DFT results

[SOGGA] WSiO4 [#109]: calculated minimum direct band gap = 0.339 eV
[PBEsol] PdIn [Pm-3m], +0.8% uniaxial strain along [110]: lowest zone-center optical phonon frequency (negative if imaginary) = 141.5 cm^-1
[PBEsol] SrAgAl2Si [Imm2] (remark: doubtful: it relaxed to a cell whose proportions differ from the given one's by over 8%): average volume per atom = 20 Å^3/atom
[MACE-MPA-0+D3(BJ) (machine-learned potential)] Ge2N2O [#44], +1.6% (001) biaxial strain: average volume per atom = 14 Å^3/atom [measured: unstrained Ge2N2O (Cmc21): volume 13.68 Å³/atom (diffraction)]
[PBEsol] MgO [P3m1]: lowest zone-center optical phonon frequency (negative if imaginary) = 84.03 cm^-1
[PBEsol] Ba3BeN2O [#123]: K0 = 69 GPa
[PBEsol] Au-Ag compound Au5Ag [#189]: ΔEf = 0.0 eV per atom
[r²SCAN] Zn2SO [P-4m2] (remark: doubtful: the cell and its end members may not have kept one structure): mixing enthalpy with respect to F-43m ZnS and F-43m ZnO = 107.1 meV/atom
[r²SCAN] Cd3STe2 [#44], -3% (001) biaxial strain (remark: without LO-TO splitting): highest phonon wavenumber at q = 0 (without LO–TO splitting) = 264 cm^-1
[HSE06] CdGa2S3Se [P1]: electron effective mass m* = 0.21 m₀
[MACE-MPA-0 (machine-learned potential)] lanthanum platinum aluminum boride LaPt2Al2B [#123]: Voigt–Reuss–Hill shear modulus = 23.59 GPa, modulus of elasticity (Hill average) = 66.34 GPa, elastic stiffness constant C11 = 223.4 GPa, elastic stiffness constant C12 = 76.07 GPa, elastic stiffness constant C13 = 78.81 GPa, elastic stiffness constant C33 = 159.8 GPa
[SevenNet-l3i5+D3(BJ) (machine-learned potential)] P3Cl [#36] (remark: doubtful: it relaxed to a cell whose proportions differ from the given one's by over 8%): lowest zone-center optical phonon frequency (negative if imaginary) = -255.6 cm^-1
[r²SCAN] vanadium gold copper carbide V4AuCuC2 [#187]: average volume per atom = 12 Å^3/atom
[r²SCAN] barium aluminum platinum silicide BaAl2PtSi [#107]: electron-phonon resistivity at 300 K = 23 μΩ cm
[r²SCAN] Nb4TaC2N3 [#187]: electron-phonon resistivity at 300 K = 35 μΩ cm
[HISS] Sn2PbGeSe2Te2 [#6], -1.6% (001) biaxial strain: calculated minimum direct band gap = 0.685 eV
[PBEsol] LuCN2F [#63]: orientationally averaged effective hole mass (harmonic average) = 0.893 m₀, Voigt–Reuss–Hill shear modulus = 57.50 GPa, modulus of elasticity (Hill average) = 144.1 GPa, Hill-averaged Poisson ratio = 0.253, aggregate compressional wave velocity VP = 4.980 km/s
[r²SCAN] Cu-In compound Cu2In [#227]: average volume per atom = 15 Å^3/atom
[GFN1-xTB (tight binding)] AlB3PNAs2 [#8]: K0 = 136 GPa
[HSE12+SOC] TiCuGe [P-62m]: density of electronic states g(E) within roughly 0.2 eV on either side of the Fermi level = 0.470 states/eV per atom
[PBEsol+D3(BJ)] SeS3 [#1]: average volume per atom = 23 Å^3/atom
[PET-OMat-S (machine-learned potential)] Cu2HgPbSe4 [I-42m]: Voigt–Reuss–Hill shear modulus = 16.41 GPa, modulus of elasticity (Hill average) = 44.35 GPa, elastic stiffness constant C11 = 63.12 GPa, elastic stiffness constant C12 = 42.35 GPa, elastic stiffness constant C13 = 43.70 GPa, elastic stiffness constant C33 = 61.90 GPa
[PBEsol] magnesium silver chloride MgAgCl3 [#148], +3% (0001) biaxial strain: lowest zone-center optical phonon frequency (negative if imaginary) = 24.14 cm^-1, ε∞ (isotropic average) = 3.511, n_avg (long-wavelength limit, mean over directions) = 1.874, Δn (ne − no) = -0.103
[PET-OMAD-S (machine-learned potential)] HfNbV2C4 [Pmm2]: Voigt–Reuss–Hill shear modulus = 158.2 GPa, modulus of elasticity (Hill average) = 396.2 GPa, Hill-averaged Poisson ratio = 0.253, aggregate compressional wave velocity VP = 7.466 km/s, transverse elastic wave velocity in the polycrystal = 4.296 km/s, Debye temperature from elastic constants = 654.8 K